First-principles data

We ran PBEsol on rhombohedral EuOF and found that its net magnetic moment is 2.00 μB/atom.
We ran r2SCAN on Ni2Sc2Ge (Immm) ((010)-plane biaxial strain: +2%) and found that its volume is 16.1 Å³/atom.
We ran HSE06 on Co2N (Pnnm) (+2.4% biaxial strain in the (001) plane, other dimensions held) and found that its lowest optical phonon at the zone centre (negative if imaginary) is -33.01 cm⁻¹.
When NbAlSr2O6 (Fm-3m) (under uniaxial strain of +4.5% in the [111] direction) is calculated with r2SCAN (remark: without LO-TO splitting), the highest zone-center phonon frequency is 818 cm-1.
When W2Al (P-3m1) is calculated with PBEsol, the density of states within about 0.2 eV of the Fermi level is 0.512 states/eV per atom, the mean Fermi velocity is 5.864 10⁵ m/s, the shear modulus (Hill average) is 99.67 GPa, the Young's modulus (Hill average) is 263.2 GPa, the elastic constant C11 is 415.8 GPa and the elastic constant C12 is 199.2 GPa.
We ran HSE06 on CuCaF6 (R-3) and found that its formation energy is -2.08 eV/atom.
We ran SevenNet-l3i5 (machine-learned potential) on RbCd2BO3Cl2 (R32) and found that its formation energy is -1.70 eV/atom.
When Li2MgSiTe4 (I-42m) (under uniaxial strain of -2% in the [100] direction) is calculated with r2SCAN+SOC, the calculated smallest direct gap is 1.734 eV.
When SnNbTi2 (Cmcm) is calculated with r2SCAN, the density is 7.097 g/cm³, the mean distance to the nearest neighbour is 2.776 Å, the lattice constant a is 6.234 Å, the lattice constant b is 9.728 Å, the lattice constant c is 4.744 Å and the mean distance from the Nb site to its 14 nearest neighbours is 3.036 Å.
When BaAuSn3 (I4mm) is calculated with AM05, the density of states within about 0.2 eV of the Fermi level is 0.262 states/eV per atom.
Experimentally, unstrained Ga2MnSe4 (I-4) has a volume of 24.76 Å³/atom (diffraction). When defect chalcopyrite Ga2MnSe4 ((001)-plane biaxial strain: -1.2%) is calculated with B3LYP, the volume is 26.6 Å³/atom.
We ran r2SCAN+D3(BJ) on GaS (R-3m) (under uniaxial strain of -2% in the [11-20] direction) and found that its energy relative to the unstrained cell is 3.219 meV/atom and its uniaxial stress, positive in tension is -2.339 GPa.